Q: What does GGA-PBEsol give for Cs4Li2PBi [Amm2] (remark: without LO-TO splitting)?
A: The maximum zone-center phonon frequency (no LO-TO splitting) is 477 cm⁻¹.

Q: What does MACE-MPA-0 (machine-learned potential) give for Lu2Ni3MnGe4 [P-4m2] (remark: without LO-TO splitting)?
A: The maximum zone-center phonon frequency (no LO-TO splitting) is 265 cm⁻¹.

Task: estimate the PET-MAD-S 1.6 (machine-learned potential) result for Sn6Si3C [R3m] (remark: without LO-TO splitting).
Answer: maximum zone-center phonon frequency (no LO-TO splitting) 555 cm⁻¹

Task: estimate the r²SCAN result for Cs2UO2Br4 [C2/m] (remark: without LO-TO splitting).
Answer: maximum zone-center phonon frequency (no LO-TO splitting) 916 cm⁻¹

Task: estimate the SevenNet-0 (machine-learned potential) result for SrAlGeH [P3m1] (+2% biaxial strain in the (10-10) plane) (remark: without LO-TO splitting).
Answer: maximum zone-center phonon frequency (no LO-TO splitting) 987 cm⁻¹
In experiments on unstrained SrAlGeH (P3m1), the highest zone-centre phonon is 1220 cm⁻¹ (powder, FT-IR absorption in a KBr pellet).

Task: estimate the SevenNet-0 (machine-learned potential) result for Fe2Co3Pd4 [C2/m] (remark: doubtful: it relaxed to a cell whose proportions differ from the given one's by over 8%; without LO-TO splitting).
Answer: maximum zone-center phonon frequency (no LO-TO splitting) 210 cm⁻¹

Q: What does rev-vdW-DF2 give for KSbCl4 [C2/m] (remark: without LO-TO splitting)?
A: The maximum zone-center phonon frequency (no LO-TO splitting) is 241 cm⁻¹.

Task: estimate the MACE-MPA-0 (machine-learned potential) result for Al4SbAs3 [Amm2] (remark: without LO-TO splitting).
Answer: maximum zone-center phonon frequency (no LO-TO splitting) 335 cm⁻¹

Task: estimate the GGA-PBEsol result for zinc-blende ZnSe (remark: without LO-TO splitting).
Answer: maximum zone-center phonon frequency (no LO-TO splitting) 210 cm⁻¹
When ZnSe (F-43m) is measured, the highest zone-centre phonon is 205 cm⁻¹ (zinc blende, powder, 300 K, Raman scattering).

Task: estimate the PET-OMAD-S+D3(BJ) (machine-learned potential) result for AuCd2InSe4 [I-42m] (remark: without LO-TO splitting).
Answer: maximum zone-center phonon frequency (no LO-TO splitting) 210 cm⁻¹

Q: What does GGA-PBEsol give for SnBrCl [Cmmm] (remark: without LO-TO splitting)?
A: The maximum zone-center phonon frequency (no LO-TO splitting) is 210 cm⁻¹.

Q: What does MACE-MPA-0+D3(BJ) (machine-learned potential) give for C3H5N3O8 [Cmc2_1] (at 8 GPa) (remark: without LO-TO splitting)?
A: The maximum zone-center phonon frequency (no LO-TO splitting) is 3210 cm⁻¹.

Task: estimate the PET-OMat-S (machine-learned potential) result for SrSiTaVO8 [P3] (remark: without LO-TO splitting).
Answer: maximum zone-center phonon frequency (no LO-TO splitting) 1037 cm⁻¹

Task: estimate the MACE-MPA-0 (machine-learned potential) result for MgCd2Sc6Ga3 [C2/m] (remark: without LO-TO splitting).
Answer: maximum zone-center phonon frequency (no LO-TO splitting) 277 cm⁻¹

Task: estimate the GGA-PBEsol result for TiRuRhAl [F-43m] (remark: without LO-TO splitting).
Answer: maximum zone-center phonon frequency (no LO-TO splitting) 325 cm⁻¹

Q: What does GGA-PBEsol give for hexagonal La2O2S (+4.5% biaxial strain in the (0001) plane) (remark: without LO-TO splitting)?
A: The maximum zone-center phonon frequency (no LO-TO splitting) is 431 cm⁻¹.

Task: estimate the MACE-MPA-0 (machine-learned potential) result for Au4CuIn [F-43m] (remark: without LO-TO splitting).
Answer: maximum zone-center phonon frequency (no LO-TO splitting) 218 cm⁻¹

Q: What does GGA-PBEsol give for YAgTe2 [C2/m] (remark: without LO-TO splitting)?
A: The maximum zone-center phonon frequency (no LO-TO splitting) is 172 cm⁻¹.

Q: What does GGA-PBEsol give for Ba6NiZn [P-31c] (remark: without LO-TO splitting)?
A: The maximum zone-center phonon frequency (no LO-TO splitting) is 115 cm⁻¹.

Q: What does PET-OMat-S (machine-learned potential) give for NiSn2Bi [P2_1/m] (remark: doubtful; without LO-TO splitting)?
A: The maximum zone-center phonon frequency (no LO-TO splitting) is 136 cm⁻¹.

Q: What does SevenNet-0 (machine-learned potential) give for AuAgBr5 [C2/m] (remark: without LO-TO splitting)?
A: The maximum zone-center phonon frequency (no LO-TO splitting) is 239 cm⁻¹.

Q: What does HSE06 give for YAuZn2Ge [I4mm] (remark: without LO-TO splitting)?
A: The maximum zone-center phonon frequency (no LO-TO splitting) is 230 cm⁻¹.

Task: estimate the PET-OMat-S (machine-learned potential) result for Li2MgGeTe4 [I-4] (remark: without LO-TO splitting).
Answer: maximum zone-center phonon frequency (no LO-TO splitting) 316 cm⁻¹

Q: What does MACE-MPA-0 (machine-learned potential) give for K4RuO4 [C2/m] (remark: without LO-TO splitting)?
A: The maximum zone-center phonon frequency (no LO-TO splitting) is 614 cm⁻¹.